{"compound": "LiRu5Hf4", "space_group": "P4/mmm", "method": "DFT-r2SCAN", "volume per atom [Å³/atom]": 16}
{"compound": "Mo5Ru4Nb", "space_group": "P4/mmm", "method": "PET-OMat-S (machine-learned potential)", "volume per atom [Å³/atom]": 15}
{"compound": "palladium(II) selenide", "space_group": "P63mc", "measured": "PdSe (P42/mbc): volume 19.50 Å³/atom (153 K, diffraction)", "method": "vdW-DF3-opt2", "volume per atom [Å³/atom]": 22}
{"compound": "cadmium germanium phosphide chalcopyrite", "system": "+1.5% biaxial strain parallel to (001)", "measured": "unstrained CdGeP2 (I-42d): volume 22.15 Å³/atom (diffraction)", "method": "DFT-r2SCAN", "volume per atom [Å³/atom]": 23}
{"compound": "CuMgSTe", "space_group": "P4/mmm", "system": "3 GPa", "method": "PBEsol+D3(BJ)", "volume per atom [Å³/atom]": 18}
{"compound": "Hg3Cr", "space_group": "I4/mmm", "method": "PET-OMat-S (machine-learned potential)", "remark": "not the ground state", "volume per atom [Å³/atom]": 22}
{"compound": "WSSe", "space_group": "P3m1", "system": "ordered, space group P3m1, 33% unlike pairs", "method": "GFN1-xTB (tight binding)", "remark": "doubtful: it relaxed to a cell whose proportions differ from the given one's by over 8%", "volume per atom [Å³/atom]": 18}
{"compound": "GaAlNa2SSe3", "space_group": "P1", "method": "DFT-PBEsol", "volume per atom [Å³/atom]": 25}
{"compound": "Al4CuRu", "space_group": "P4/mmm", "method": "DFT (LDA)", "volume per atom [Å³/atom]": 16}
{"compound": "Li5PSe", "space_group": "P4/mmm", "method": "MS2", "volume per atom [Å³/atom]": 15}
{"compound": "Ba2Ag4InSi3", "space_group": "P-4m2", "method": "mBEEF", "volume per atom [Å³/atom]": 23}
{"compound": "Mo5Ti3", "space_group": "P4/mmm", "method": "DFT-PBEsol", "volume per atom [Å³/atom]": 15}
{"compound": "Fe2InSi", "space_group": "P4/mmm", "system": "no spin", "method": "TM", "volume per atom [Å³/atom]": 12}
{"compound": "Rh2FeS4", "space_group": "P-1", "system": "uniaxial strain ε = +2% along [001]", "method": "DFT-r2SCAN", "volume per atom [Å³/atom]": 17}
{"compound": "SrBaGeS4", "space_group": "P21/m", "method": "DFT-r2SCAN", "volume per atom [Å³/atom]": 27}
{"compound": "Cu2HgGeSeTe3", "space_group": "Cm", "system": "-2.4% biaxial strain in the (001) plane", "method": "DFT-PBEsol", "volume per atom [Å³/atom]": 26}